Simulation summary

[DFT (LDA)] monoclinic ordered GeS0.25Se0.75 [#6]: mean electron effective mass = 0.24 electron masses
[DFT (LDA)] ordered ZrS1.5Se0.5, sheet, on the lattice of Sn2S3Se: ionization potential = 6.31 eV
[DFT-PBE] GaS, sheet: electron affinity = 3.91 eV
[DFT-PBEsol] tetragonal TiAl [#129], +1% uniaxial strain along [110]: volume = 16.1 Å³ per atom
[PBEsol+SOC] cubic BaF2 [#225]: computed smallest direct gap = 6.572 eV [lab value: smallest direct gap 11.0 eV (far-UV reflectance)]
[DFT-PBEsol] tetragonal CrN [#139], +2.4% shear strain between [100] and [001] (remark: doubtful): density of states within about 0.4 eV of the Fermi level = 0.651 states/eV per atom
[PET-OMat-S (machine-learned potential)] monoclinic PbCdSnTe3 [#8]: lowest optical phonon at the zone centre (negative if imaginary) = 23.45 cm⁻¹
[EAM (force field)] tetragonal FeCoNi2 [#119] (remark: without LO-TO splitting): highest zone-center phonon frequency = 313 cm⁻¹